At the WC level, hcp Ag (P63/mmc) (+1.5% shear strain between [11-20] and [0001]) shows an electronic density of states near the Fermi level (within about 0.2 eV) of 0.284 states/eV per atom and a Fermi velocity averaged over the Fermi surface of 13.31 10⁵ m/s.

According to vdW-DF2, Tl₂ZrF₆ (P3̄m1) has a cell volume per atom of 18 Å^3/atom.

According to PET-OMat-S (machine-learned potential), Cd4BeSeTe4 (R3m) has a cell volume per atom of 32 Å^3/atom.

According to DFT (r2SCAN), BeZnPb₂Sb₃P (P1) has a cell volume per atom of 29 Å^3/atom.

According to hybrid DFT (HSE06), Y₂Rh₄AlGa₃ (Amm2) has a heat of formation of -1.0 eV/atom.

According to rVV10, α-Bi₂SeO₅ (remark: without LO-TO splitting) has a highest Γ-point phonon frequency of 744 1/cm.

According to DFT (r2SCAN), NiCu₃In₂ (P3̄m1) (+1.2% biaxial strain in the (10-10) plane) has a length of lattice vector c of 5.483 Å, a density of 9.148 g/cc, an average nearest-neighbor distance ⟨d_NN⟩ of 2.620 Å, a distance from indium to the closest atom in its first coordination shell of 2.611 Å, a d_max from In to its first coordination shell of 3.199 Å and a lattice strain perpendicular to the (101̄0) planes of -1.314 %.

At the r2SCAN+D3(BJ)-ATM level, AgInS₂ (Pmn2₁) shows an electronic density of states near the Fermi level (within about 0.2 eV) of 0.039 states/eV per atom.

According to HSE03, SnSi5 (Imm2) has a theoretical bandgap energy of 0.7 eV.

According to DFT (LDA), BeGa2SiN4 (I-42m) has a heat of formation of -1.1 eV/atom.

According to r2SCAN+SOC, CuIn₃Sb₂S₂ (P4̄m2) has an electronic density of states near the Fermi level (within about 0.2 eV) of 0.142 states/eV per atom.

According to DFT (r2SCAN), ZnCrO₃ (R3̄) has a density of 5.599 g/cc, an average nearest-neighbor distance ⟨d_NN⟩ of 1.909 Å, a length of lattice vector a of 4.981 Å, a length of lattice vector c of 13.70 Å and an average distance from the Cr site to its 6 nearest neighbors of 1.913 Å.

At the DFT-PBEsol level, La₂LuNi₂ (Cmmm) shows an electronic density of states near the Fermi level (within about 0.2 eV) of 0.798 states/eV per atom, a G_Hill of 17.43 GPa, a modulus of elasticity (Hill average) of 47.61 GPa, a polarization-averaged intraband plasma energy of 3.095 eV, a product of resistivity and electron mean free path, averaged over directions of 18.11 10⁻¹⁶ Ω m² and an isotropic Poisson ratio (VRH) of 0.366.

According to r2SCAN-L, TiAg₃ (P6₃/mmc) (-1% biaxial strain in the (0001) plane) has a magnetization M of 0.4 Bohr magnetons per atom.

At the OFR2 level, Ag₃PSe₄ (P4̄3m) shows an electronic density of states near the Fermi level (within about 0.2 eV) of 0.170 states/eV per atom.

At the DFT (r2SCAN) level, CsRb₃K₂As₂ (P3m1) shows a frequency of the lowest Γ-point optical mode (negative values denote imaginary frequencies) of 37.57 1/cm.

At the mBEEF level, Al3In5 (Amm2) shows an electronic density of states near the Fermi level (within about 0.4 eV) of 0.443 states/eV per atom.

According to LDA+U, Ag₃VS₃Se (R3m) has a m_e* of 2.23 m0.

At the DFT-PBEsol level, CsRbO (F-43m) shows a m_e* of 0.33 m0.

According to DFT (r2SCAN), In₃Ga₄PAs₆ (Cm) has a directionally averaged hole effective mass (harmonic mean) of 0.094 m0.

At the DFT (r2SCAN) level, NaSbTe₂ (R3m) shows a density of 5.139 g/cc, an average nearest-neighbor distance ⟨d_NN⟩ of 3.135 Å, a length of lattice vector a of 4.370 Å, a length of lattice vector c of 23.44 Å and an average distance from the Na site to its 6 nearest neighbors of 3.301 Å. In experiments on NaSbTe2 (cubic, Fm-3m), the density is 5.24 g/cm³ (X-ray density, metastable, quenched).

According to DFT (r2SCAN), tetragonal SiS2 (I-42d) (+0.8% biaxial strain in the (001) plane) (remark: without LO-TO splitting) has a highest Γ-point phonon frequency of 546 1/cm. In experiments on unstrained SiS2 (bulk chain structure of edge-sharing tetrahedra, Ibam), the highest zone-centre phonon is 630 cm⁻¹ (Raman).

At the OFR2 level, Y₂ScInO (P4/mmm) shows an electronic density of states near the Fermi level (within about 0.2 eV) of 0.688 states/eV per atom.

At the PET-OMAD-S (machine-learned potential) level, Y₂InAlN₄ (P3m1) shows a bulk modulus of 124 GPa.